Calculated properties

formula, space group, system, theory, remark, result, experiment
orthorhombic ZnPtYb(100) surface, "Pnma, #62", -, DFT-r2SCAN, -, vacuum work function 2.71 eV, -
tetragonal Be4B (tetraberyllium boride), "P4/nmm, #129", H_i, DFT-r2SCAN, -, binding energy for single-H insertion -1.09 eV; volume change on inserting one H atom 2.3 Å3; change in total magnetic moment of the cell on adding one H atom 0.00 μB, -
orthorhombic ZnRaOTe, "Cmcm, #63", -, DFT-HSE06, -, theoretical bandgap 2.28 eV, -
tetragonal VKN2, "P4/nmm, #129", -, DFT-r2SCAN, -, theoretical bandgap 0.07 eV, -
cubic ordered CsI0.5Br0.5, "Fm-3m, #225", -, r2SCAN+rVV10, -, mean atomic volume 43.0 Å³ per atom, -
orthorhombic GaNaIBr(010) surface, "Cmcm, #63", -, r2SCAN+rVV10, -, γ_surf 0.18 J/m2, -
Sr3PO4N, Fmm2, -, DFT-r2SCAN, -, net spin moment 0.00 μ_B/atom, -
tetragonal AlNaTe2, "I-42d, #122", -, DFT-HSE06, -, theoretical direct band gap 3.08 eV, -
"Ge, doped with 10^19.9 cm⁻³ Ga and 10^20.7 cm⁻³ Sn, grown at 900 °C", -, -, our DFT code (r2SCAN), -, log₁₀ of the free-hole density nh in cm⁻³ 19.90; supersaturation expressed as a chemical potential difference -0.213 eV, -
tetragonal Pt2KGe2(001) surface, "I4/mmm, #139", -, DFT-PBE, -, γ_surf 0.27 J/m2, -
trigonal YBF, "P-3m1, #164", -, r2SCAN+rVV10, the magnetic order is undecided, net spin moment 0.05 μ_B/atom, -
"Pd on Pd(100) at +2% strain, at 400 K and 0.5 ML/s", -, -, PBE hop and exchange barriers with kinetic Monte Carlo, -, proportion of atoms entering the seed by place exchange 0.0 %, -
monoclinic Ac3SbSe3, "Cc, #9", -, an optimally tuned hybrid (PBE-based), -, optimally tuned short-range exact-exchange fraction 24.2 %; quadratic spread of the Wannier function used to tune the functional 4.52 Å², -
orthorhombic GaRuLu, "Pnma, #62", -, DFT-r2SCAN, -, mass density 10.66 g/cm³; decomposition energy (negative if stable) 16 meV per atom; cohesive energy (E_coh) 5.07 eV atom⁻¹; N(EF) 0.60 per eV per atom, -
cubic TiCu4Te4, "P-43m, #215", -, r2SCAN+rVV10, -, mean atomic volume 23.4 Å³ per atom, -
tetragonal AlBaSi(001) surface, "P4/nmm, #129", -, DFT-PBE, -, vacuum work function 2.21 eV, -
"Si: the Si(001) surface with 1 Cl, 3 Ge and 2 Si added, structure c558c4", -, -, our DFT code (PBEsol), -, relative energy (starting structure = 0) -1.61 eV, -
hexagonal NbLaO2F4, "P63/m, #176", -, DFT-HSE06, -, theoretical direct band gap 4.83 eV, -
"GaSb, doped with 10^19.81 cm⁻³ Cd, grown at 450 °C with anion share 0.75", -, -, VASP (PBEsol with hybrid band edges), -, log₁₀ of the free-hole density nh in cm⁻³ 19.81; log10 of the compensating charge density in cm⁻³ 15.63; supersaturation expressed as a chemical potential difference 0.121 eV, -
Rb2BeS2, Ibam, -, r2SCAN+rVV10, -, theoretical bandgap 3.50 eV, -
rhombohedral ThPbI6, "R-3, #148", Tl_Pb, "r2SCAN+rVV10, against HSE06's band edges", -, "energy of the defect's acceptor level (E_VBM = 0) 0.88 eV; deepest defect transition level, from the nearer of the VBM and CBM 0.88 eV", -
monoclinic BiLiO2, "C2/c, #15", -, r2SCAN+D4, -, formation energy -1.64 eV atom⁻¹, -
monoclinic Cs2SiSe3, "C2/m, #12", -, DFT-r2SCAN, -, mass density 3.88 g/cm³; decomposition energy (negative if stable) -33 meV per atom; cohesive energy (E_coh) 3.46 eV atom⁻¹, -
phenacite-type lithium orthomolybdate, -, -, DFT-r2SCAN, -, mean atomic volume 13.4 Å³ per atom, "volume = 13.49 Å³/atom (150 K, diffraction)"
cubic PtBa, "Fm-3m, #225", -, DFT-PBE, -, mass density 8.29 g/cm³; decomposition energy (negative if stable) 148 meV per atom; cohesive energy (E_coh) 4.36 eV atom⁻¹, -
rhombohedral ErNaSe2, "R-3m, #166", H_i, "r2SCAN, against HSE06's band edges", 4f levels left out, "deepest defect transition level, from the nearer of the VBM and CBM 1.29 eV; EC − ED 1.29 eV; energy of the defect's acceptor level (E_VBM = 0) 1.42 eV", -
V3Zn2Ga7, P4/mmm, -, DFT-r2SCAN, -, mass density 7.52 g/cm³; decomposition energy (negative if stable) 45 meV per atom; cohesive energy (E_coh) 3.25 eV atom⁻¹; N(EF) 0.27 per eV per atom, -
orthorhombic BeCu2SiS4, "Pnma, #62", -, r2SCAN+rVV10, -, formation energy -0.70 eV atom⁻¹, -
BaLaPt2, Pmmn, -, DFT-r2SCAN, -, formation energy -1.07 eV atom⁻¹, -
rhombohedral LaLi7P2, "R-3m, #166", -, DFT-r2SCAN, -, mean atomic volume 17.8 Å³ per atom, -
rhombohedral Mg2Ca3Sb2Te2, "R-3m, #166", -, a fit to the RPA's screening (on r2SCAN's bands), -, range-separation parameter μ 1.15 Å⁻¹, -
SmInO3, R-3, -, DFT-PBEsol, 4f moments left out, net spin moment 0.00 μ_B/atom, -